Within MACE-MPA-0 (machine-learned potential), YSc2In2N5 [R3m] is found to have a cell volume per atom of 12.8 Å³/atom.
Within MACE-MPA-0 (machine-learned potential), Li2NiO2 [Immm] (remark: doubtful: it relaxed to a cell whose proportions differ from the given one's by over 8%) is found to have a polycrystalline shear modulus in the Voigt-Reuss-Hill approximation of 40.94 GPa, an isotropic Young's modulus in the Voigt–Reuss–Hill (VRH) scheme of 101.8 GPa, a VRH Poisson's ratio of 0.243, a longitudinal sound velocity vl (polycrystalline) of 6.041 km s⁻¹, a speed of sound (shear waves, polycrystal) of 3.519 km s⁻¹ and a ΘD (elastic) of 530.7 K.
Within PBEsol, lithium iron silicate [Amm2] is found to have a ρ_calc of 3.283 g cm⁻³, a mean NN distance of 1.769 Å, an a of 6.178 Å, a unit-cell edge length b of 6.173 Å, a lattice parameter c of 8.584 Å and a ⟨d⟩ from the Fe site to its 4 NNs of 1.987 Å.
Within PET-OMAD-S (machine-learned potential), titanium niobium nitride (TiNbN2) [I41/amd] is found to have a cell volume per atom of 9.9 Å³/atom.
Within LDA, sodium calcium yttrium selenide (Na3CaYSe4) [P-43m] (remark: doubtful: it includes the strain energy of another functional's geometry) is found to have an enthalpy of formation of -1.23 eV atom⁻¹.
Within PBE, Cd3Pr [R-3m] (+1% biaxial strain in the (0001) plane) is found to have a cell volume per atom of 25.3 Å³/atom.
ordered Sn0.2Si0.8C [P3m1] was studied in GFN1-xTB (tight binding), where its directional harmonic mean hole mass ⟨1/mh*⟩⁻¹ equals 1.086 m_0, its polycrystalline shear modulus in the Voigt-Reuss-Hill approximation equals 121.4 GPa, its isotropic Young's modulus in the Voigt–Reuss–Hill (VRH) scheme equals 302.7 GPa, its C11 equals 398.7 GPa and its C12 equals 123.0 GPa.
Measurements on unstrained TiO2 (rutile, P42/mnm) find a = 4.594, c = 2.959 Å and a density of 4.23 g/cm³. Within PBEsol, rutile (titanium dioxide) (-1.5% biaxial strain parallel to (001)) is found to have an a of 4.529 Å, a lattice parameter c of 2.978 Å, a ρ_calc of 4.342 g cm⁻³, a mean NN distance of 1.947 Å, a d_min(O–first shell) of 1.947 Å and a largest O–ligand distance in the first coordination shell of 1.948 Å.
intermetallic LiRhAl2 [Fm-3m] was studied in rSCAN, where its electronic density of states near the Fermi level (within about 0.2 eV) equals 0.351 states/eV per atom and its avg. Fermi velocity vF equals 8.508 10⁵ m/s.
intermetallic Fe2PtNi [P2/m] was studied in PBE, where its cell volume per atom equals 12.8 Å³/atom.
Within PBE, cubic perovskite STO (in the unit cell of BaTiO3) is found to have a mean NN distance of 2.177 Å and a ⟨d⟩ from the Sr site to its 12 NNs of 2.844 Å.
Within rigid-ion Morse (force field), magnesium zinc oxide (MgZn2O3) [P-3m1] (+4.5% biaxial strain parallel to (0001)) is found to have a cell volume per atom of 9.8 Å³/atom.
Within AM05, ordered W0.5Mo0.5Co [Cmmm] (in the unit cell of TaMoCo2) is found to have a theoretical VBM–CBM gap of 0.00 eV.
Experimentally, unstrained KLuS2 (R-3m) has a volume of 24.61 Å³/atom (301 K, diffraction). potassium lutetium sulfide [R-3m] (+3% biaxial strain parallel to (10-10)) was studied in PET-OMat-S+D3(BJ) (machine-learned potential), where its cell volume per atom equals 25.1 Å³/atom.
When NiSb (breithauptite, P63/mmc) is measured, the density is 8.639 g/cm³ (X-ray density). nickel antimonide [F-43m] was studied in PBE, where its ρ_calc equals 6.471 g cm⁻³, its mean NN distance equals 2.468 Å, its a equals 5.700 Å and its min. NN distance for Ni equals 2.468 Å.
Within PBEsol, simple cubic antimony (pressurized to 1.5 GPa) is found to have an electronic density of states near the Fermi level (within about 0.2 eV) of 0.456 states/eV per atom and an avg. Fermi velocity vF of 16.43 10⁵ m/s.
Within HSE06, ordered Sc0.5Al0.5N [R-3m] is found to have a theoretical VBM–CBM gap of 1.96 eV.
Experiment gives NbReSi (phase not stated) a band gap of 0 eV (a metal, no gap). niobium rhenium silicide (NbReSi) [P-62m] was studied in PBE, where its theoretical VBM–CBM gap equals 0.00 eV.
Within r²SCAN, intermetallic NbW [Pm-3m] is found to have a cell volume per atom of 16.8 Å³/atom.
4H-silicon carbide [P63mc] (+1.5% biaxial strain parallel to (0001)) was studied in PET-OMAD-S+D3(BJ) (machine-learned potential), where its total energy per atom referenced to zero strain equals 8.226 meV/atom and its average of the two in-plane principal stresses (tension taken as positive) equals 8.376 GPa.
Within PBE+D3(BJ), NbW3S4Se4 [P-6m2] is found to have an enthalpy of formation of -0.79 eV atom⁻¹.
Within optB86b-vdW, MoGeNi [I4mm] is found to have a cell volume per atom of 13.5 Å³/atom.
rhombohedral BiAlO3 [R3c] (-2% biaxial strain in the (0001) plane) was studied in RPBE, where its directional harmonic mean hole mass ⟨1/mh*⟩⁻¹ equals 1.742 m_0.
Li6NCl3 [I4/m] was studied in PBE, where its ρ_calc equals 1.703 g cm⁻³, its mean NN distance equals 2.086 Å, its a equals 6.111 Å, its lattice parameter c equals 8.459 Å and its mean first-shell distance at the Cl site equals 2.568 Å.
As measured, unstrained V3B4 (Immm) has a volume of 8.62 Å³/atom (295 K, diffraction). vanadium boride (V3B4) [Immm] (+0.8% biaxial strain parallel to (001)) was studied in MACE-MPA-0 (machine-learned potential), where its cell volume per atom equals 8.7 Å³/atom.
Within r²SCAN, Sc2InAlO6 [R3] (at 6 GPa) (remark: without LO-TO splitting) is found to have a highest Γ-point phonon frequency of 688 cm^-1.
FeCoPd2B4 [Pm] was studied in LDA, where its enthalpy of formation equals -0.29 eV atom⁻¹.
Within PET-OMat-S (machine-learned potential), intermetallic RhCo3 [Pm-3m] is found to have an incompressibility of 119 GPa.
Within MACE-MPA-0 (machine-learned potential), titanium aluminum nitride (TiAl3N4) [Pm] is found to have a polycrystalline shear modulus in the Voigt-Reuss-Hill approximation of 83.50 GPa, an isotropic Young's modulus in the Voigt–Reuss–Hill (VRH) scheme of 214.5 GPa, a VRH Poisson's ratio of 0.284, a longitudinal sound velocity vl (polycrystalline) of 8.927 km s⁻¹, a speed of sound (shear waves, polycrystal) of 4.901 km s⁻¹ and a ΘD (elastic) of 730.6 K.
ordered Mg0.75Cd0.125Zn0.125O [P2/m] (+1% biaxial strain parallel to (010)) was studied in r²SCAN, where its a equals 5.292 Å, its unit-cell edge length b equals 3.002 Å, its lattice parameter c equals 10.19 Å, its ρ_calc equals 4.701 g cm⁻³, its mean NN distance equals 2.115 Å and its d_min(Cd–first shell) equals 2.285 Å.
intermetallic TiW [Cmmm] was studied in PET-MAD-S 1.6 (machine-learned potential), where its wavenumber of the lowest-lying optical phonon at the Brillouin zone centre (negative if imaginary) equals 141.2 cm^-1.
IrPd5GeSi2 [Amm2] (+1.5% biaxial strain parallel to (010)) was studied in r²SCAN, where its largest Si–ligand distance in the first coordination shell equals 3.038 Å and its strain along the (010) plane normal equals -1.707 %.